Calculations on SnAl2SiO6 [#146] with MACE-MPA-0 (machine-learned potential) yield a shear modulus (Hill average) of 61.34 GPa, a Young's modulus (Hill average) of 164.5 GPa, an elastic constant C11 of 333.2 GPa, an elastic constant C12 of 142.6 GPa, an elastic constant C13 of 84.93 GPa and an elastic constant C33 of 280.2 GPa.

Calculations on ferrous fluoride [#136] with GGA-PBEsol yield a shear modulus (Hill average) of 33.33 GPa, a Young's modulus (Hill average) of 90.74 GPa, a largest spin moment on one atom of 3.270 μB, a Poisson's ratio (Hill average) of 0.361 and a longitudinal speed of sound in a polycrystal of 5.914 km/s. In experiments on FeF2 (P42/mnm), the ordered moment is 4 μB (for Fe, 23 K).

With MACE-MPA-0 (machine-learned potential), we obtain for HfZr2SiO8 [#35] a shear modulus (Hill average) of 102.5 GPa, a Young's modulus (Hill average) of 263.7 GPa, a Poisson's ratio (Hill average) of 0.286, a longitudinal speed of sound in a polycrystal of 7.479 km/s, a transverse speed of sound in a polycrystal of 4.097 km/s and an elastic Debye temperature of 598.9 K.

Calculations on MgHfZr2 [#25] with PET-MAD-S 1.6 (machine-learned potential) yield a shear modulus (Hill average) of 28.89 GPa, a Young's modulus (Hill average) of 76.24 GPa, a Poisson's ratio (Hill average) of 0.319, a longitudinal speed of sound in a polycrystal of 3.910 km/s, a transverse speed of sound in a polycrystal of 2.014 km/s and an elastic Debye temperature of 238.0 K.

With PET-OMAD-S (machine-learned potential), we obtain for HfTa2CN2 [#156] a shear modulus (Hill average) of 138.3 GPa, a Young's modulus (Hill average) of 355.5 GPa, an elastic constant C11 of 459.4 GPa, an elastic constant C12 of 151.9 GPa, an elastic constant C13 of 218.4 GPa and an elastic constant C33 of 386.1 GPa.

Calculations on TaNbBi2 [#44] with GGA-PBEsol (remark: doubtful) yield a shear modulus (Hill average) of 45.47 GPa, a Young's modulus (Hill average) of 121.7 GPa, a Poisson's ratio (Hill average) of 0.338, a longitudinal speed of sound in a polycrystal of 3.801 km/s, a transverse speed of sound in a polycrystal of 1.881 km/s and an elastic Debye temperature of 223.2 K.

With rigid-ion Morse (force field), we obtain for Mg2TiGeO6 [#146] a shear modulus (Hill average) of 84.61 GPa, a Young's modulus (Hill average) of 218.7 GPa, an elastic constant C11 of 349.7 GPa, an elastic constant C12 of 136.4 GPa, an elastic constant C13 of 85.56 GPa and an elastic constant C33 of 284.1 GPa.

With PET-OMat-S (machine-learned potential), we obtain for Fe3CoPt3Ni5 [#25] a shear modulus (Hill average) of 92.37 GPa, a Young's modulus (Hill average) of 228.9 GPa, a Poisson's ratio (Hill average) of 0.239, a longitudinal speed of sound in a polycrystal of 4.671 km/s, a transverse speed of sound in a polycrystal of 2.735 km/s and an elastic Debye temperature of 390.2 K.

With SevenNet-l3i5 (machine-learned potential), we obtain for cubic SrVO3 (at 12 gigapascals) a shear modulus (Hill average) of 54.55 GPa, a Young's modulus (Hill average) of 152.9 GPa, an elastic constant C11 of 297.2 GPa, an elastic constant C12 of 240.1 GPa, an elastic constant C44 of 84.01 GPa and a Poisson's ratio (Hill average) of 0.402. Experiment gives SrVO3 (Pm-3m) at ambient pressure a shear modulus of 90 GPa and a Young's modulus of 224 GPa.

Calculations on In4P2AsSb [#25] with SevenNet-l3i5 (machine-learned potential) yield a shear modulus (Hill average) of 23.41 GPa, a Young's modulus (Hill average) of 60.26 GPa, a Poisson's ratio (Hill average) of 0.287, a Vickers hardness (empirical estimate) of 3.535 GPa, a longitudinal speed of sound in a polycrystal of 3.946 km/s and a transverse speed of sound in a polycrystal of 2.157 km/s.

With EAM (force field), we obtain for FeCoPtNi [#47] a shear modulus (Hill average) of 51.75 GPa and a Young's modulus (Hill average) of 142.0 GPa.

Calculations on Sn2CGe [#156] with GGA-PBEsol yield a shear modulus (Hill average) of 33.06 GPa, a Young's modulus (Hill average) of 86.47 GPa, an elastic constant C11 of 110.5 GPa, an elastic constant C12 of 58.49 GPa, an elastic constant C13 of 44.74 GPa and an elastic constant C33 of 162.3 GPa.

With WC, we obtain for CdZn3S4 [#156] a shear modulus (Hill average) of 26.29 GPa, a Young's modulus (Hill average) of 71.33 GPa, an elastic constant C11 of 116.8 GPa, an elastic constant C12 of 65.62 GPa and an elastic constant C13 of 58.53 GPa.

Calculations on Sn5Ge4Pb [#160] with GFN1-xTB (tight binding) yield a shear modulus (Hill average) of 17.32 GPa, a Young's modulus (Hill average) of 46.91 GPa, an elastic constant C11 of 73.18 GPa, an elastic constant C12 of 41.19 GPa, an elastic constant C13 of 40.79 GPa and an elastic constant C33 of 92.09 GPa.

With PET-OMat-S (machine-learned potential), we obtain for Sr4SiIBr3 [#215] a shear modulus (Hill average) of 3.44 GPa, a Young's modulus (Hill average) of 9.77 GPa, an elastic constant C11 of 30.98 GPa, an elastic constant C12 of 15.33 GPa and an elastic constant C44 of 1.84 GPa.

Calculations on NiCu2Be [P4/mmm] with MACE-MPA-0 (machine-learned potential) yield a shear modulus (Hill average) of 67.02 GPa, a Young's modulus (Hill average) of 176.3 GPa, an elastic constant C11 of 206.7 GPa, an elastic constant C12 of 156.3 GPa, an elastic constant C13 of 126.5 GPa and an elastic constant C33 of 204.2 GPa.

Calculations on GeSO3 [#11] with SevenNet-l3i5 (machine-learned potential) (remark: doubtful: it relaxed to a cell whose proportions differ from the given one's by over 8%) yield a shear modulus (Hill average) of 5.28 GPa, a Young's modulus (Hill average) of 13.66 GPa, a Poisson's ratio (Hill average) of 0.294, a longitudinal speed of sound in a polycrystal of 2.562 km/s, a transverse speed of sound in a polycrystal of 1.383 km/s and an elastic Debye temperature of 174.2 K.

With PET-MAD-S 1.6+D3(BJ) (machine-learned potential), we obtain for BiScSe2Te [#160] a shear modulus (Hill average) of 26.00 GPa, a Young's modulus (Hill average) of 63.63 GPa, an elastic constant C11 of 84.77 GPa, an elastic constant C12 of 20.51 GPa, an elastic constant C13 of 20.22 GPa and an elastic constant C33 of 59.03 GPa.

With MACE-MPA-0+D3(BJ) (machine-learned potential), we obtain for selenium(II) iodide [#136] a shear modulus (Hill average) of 4.64 GPa, a Young's modulus (Hill average) of 12.39 GPa, an elastic constant C11 of 16.71 GPa, an elastic constant C12 of 13.07 GPa, an elastic constant C13 of 3.23 GPa and an elastic constant C33 of 44.47 GPa.

Calculations on lithium cesium chromate [#216] with AM05 yield a shear modulus (Hill average) of 7.43 GPa, a Young's modulus (Hill average) of 20.83 GPa, an elastic constant C11 of 38.46 GPa, an elastic constant C12 of 33.46 GPa and an elastic constant C44 of 14.82 GPa.

With DFT-LDA, we obtain for lead(II) selenide [#225] (at the lattice parameters of PbS) a shear modulus (Hill average) of 38.66 GPa, a Young's modulus (Hill average) of 101.3 GPa, an elastic constant C11 of 231.9 GPa, an elastic constant C12 of 17.67 GPa, an elastic constant C44 of 16.32 GPa and a Poisson's ratio (Hill average) of 0.310. Experimentally, unstrained PbSe (Fm-3m) has a shear modulus of 25.4 GPa, a Young's modulus of 64.8 GPa, a C11 of 124 GPa (300 K), a C12 of 19.3 GPa (300 K) and a Poisson's ratio of 0.28. Experimentally, unstrained PbSe (cubic, Fm-3m) has a C44 of 15.53 GPa (single crystal, 298 K).

With PET-OMat-S (machine-learned potential), we obtain for In2AuSb3 [Imm2] a shear modulus (Hill average) of 4.06 GPa, a Young's modulus (Hill average) of 11.77 GPa, a Poisson's ratio (Hill average) of 0.451, a longitudinal speed of sound in a polycrystal of 2.671 km/s, a transverse speed of sound in a polycrystal of 0.797 km/s and an elastic Debye temperature of 83.19 K.

With PET-MAD-S 1.6 (machine-learned potential), we obtain for Pb2CdSe3 [P-3m1] a shear modulus (Hill average) of 20.34 GPa, a Young's modulus (Hill average) of 54.19 GPa, an elastic constant C11 of 76.79 GPa, an elastic constant C12 of 42.75 GPa, an elastic constant C13 of 41.75 GPa and an elastic constant C33 of 77.48 GPa.

Calculations on SiSn [F-43m] with optB88-vdW yield a shear modulus (Hill average) of 37.44 GPa, a Young's modulus (Hill average) of 90.49 GPa, an energy relative to the R-3m structure of -90.08 meV/atom, a Poisson's ratio (Hill average) of 0.208 and a Vickers hardness (empirical estimate) of 5.654 GPa.